Calculated properties

Formula & Space group & System & Theory & Remark & Result & experiment \\
\hline
GaAlN2 & R3m & +2% biaxial strain in the (11-20) plane & HSE06@PBE & - & calculated direct band gap 3.614 eV & - \\
HfSeTe & P-6m2, hexagonal & ε_biax = -1% in the (0001) plane & LDA & - & atomic volume 25.3 Å^3/atom & - \\
cubic WO3 & - & -1.5% [110] uniaxial strain & PBEsol & - & ΔE vs. the undeformed cell 2.323 meV per atom; uniaxial stress σ (positive in tension) -3.460 GPa & - \\
half-Heusler SnInLi & - & - & PBEsol & doubtful & electronic density of states near the Fermi level (within about 0.2 eV) 0.063 states/eV per atom & - \\
HfZrO4 & Pc & - & PBEsol & - & formation energy -3.54 eV/atom & - \\
BiLiO3 & R-3c, rhombohedral & - & MACE-MPA-0 (machine-learned potential) & - & atomic volume 12.5 Å^3/atom & - \\
LiGaTe2 & R3m & on the lattice of LiInTe2 & PBE & - & bulk modulus 13 GPa & - \\
Sn2ZrBa3O9 & P4/mmm, tetragonal & biaxially strained by +2.4% in the (001) plane, cell otherwise fixed & rigid-ion Morse (force field) & - & ΔE vs. the undeformed cell 18.59 meV per atom; avg. in-plane stress (+ = tension) 8.105 GPa & - \\
NbMoN2 & P-3m1 & - & MACE-MPA-0 (machine-learned potential) & without LO-TO splitting & highest-frequency Γ mode without LO–TO splitting 603 1/cm & - \\
MoReO6 & P4mm, tetragonal & +3% uniaxial deformation along [100], cell otherwise fixed & PBEsol & doubtful & ΔE vs. the undeformed cell 13.03 meV per atom & - \\
β-GaSe & - & - & HSE06@PBE & - & calculated direct band gap 1.585 eV & smallest direct gap 1.97 eV (powder, diffuse reflectance) \\
Sc4AsN3 & Cm, monoclinic & - & LDA & - & formation energy -1.86 eV/atom & - \\
Li2TaNbO6 & R-3 & - & PBEsol & - & calculated direct band gap 3.022 eV & - \\
Pb2AlGaMn2 & P4mm, tetragonal & - & r2SCAN & - & calculated VBM–CBM gap 0.00 eV & - \\
YAl2Ge2 & P-3m1 & - & LAK & - & electronic density of states near the Fermi level (within about 0.2 eV) 0.299 states/eV per atom & - \\
GeSi3 & P3m1, trigonal & ε_biax = +1% in the (10-10) plane & LDA & - & lowest zone-center optical phonon frequency (negative if imaginary) 86.14 1/cm & - \\